Computed values

Calculations on K2CdO2 (I4/mmm) with hybrid DFT (HSE06) yield an average volume per atom of 21.9 A^3/atom. Experimentally, K2CdO2 (Pbcn) has a volume of 19.20 Å³/atom (diffraction).

With DFT (PBEsol), we obtain for BaGaSi (No. 187) an average volume per atom of 25.8 A^3/atom.